Crystal	Symmetry	System	Theory	Remark	Maximum zone-center phonon frequency (no LO-TO splitting) [1/cm]	observed
AlPt3	Pm-3m	-	DFT (PBEsol)	without LO-TO splitting	223	-
alpha-cristobalite SiO2	P43212	+6.75% shear strain between [001] and [100]	DFT-LDA	without LO-TO splitting	1190	unstrained SiO2 (P41212): highest zone-centre phonon = 1196 cm⁻¹ (powder, infrared spectroscopy)
K₅NaSe₃	P-62m	-	PET-MAD-S 1.6 (machine-learned potential)	without LO-TO splitting	242	-
PbCaHf2O6	I-42m	-	MACE-MPA-0 (machine-learned potential)	without LO-TO splitting	776	-
rutile CoF₂	-	+0.8% equibiaxial strain in (001)	DFT (PBEsol)	without LO-TO splitting	454	-
SiGe₇	Pmm2	under +1.5% shear between [100] and [010]	Tersoff (force field)	without LO-TO splitting	424	-
wurtzite ZnO	P63mc	+1% uniaxial strain along [11-20], other dimensions held	PET-MAD-S 1.6 (machine-learned potential)	without LO-TO splitting	537	ZnO (P63mc): highest zone-centre phonon = 552 cm⁻¹ (the silent B1 mode, at 10 K, by inelastic neutron scattering, on a single crystal)
L12 MnPt₃	Pm-3m	-	DFT (PBE)	without LO-TO splitting	198	-
Co₃RhAl₄	Im-3m	-	PET-OMat-S (machine-learned potential)	without LO-TO splitting	392	-
HfGeSi₄N₈	R3m	-	PET-MAD-S 1.6 (machine-learned potential)	without LO-TO splitting	934	-
1T-NbSe₂	-	-0.5% equibiaxial strain in (0001)	PBE+D3(BJ)	without LO-TO splitting	313	-
rock salt KF	-	+2.4% equibiaxial strain in (001)	r2SCAN meta-GGA	without LO-TO splitting	214	unstrained KF (Fm-3m): highest zone-centre phonon = 185.8 cm⁻¹
Sc₂F₃Br₃	R3	-	SevenNet-0+D3(BJ) (machine-learned potential)	without LO-TO splitting	407	-
wurtzite InN	P6₃mc	-	r2SCAN meta-GGA	without LO-TO splitting	574	InN (F-43m): highest zone-centre phonon = 457 cm⁻¹ (film, Raman scattering)
Zn2CdTe3	Cmc21	-	DFT (PBE)	without LO-TO splitting	170	-
Al₂NP	R3m	uniaxial [11-20] strain of -0.5%	PBE+D3	without LO-TO splitting	639	-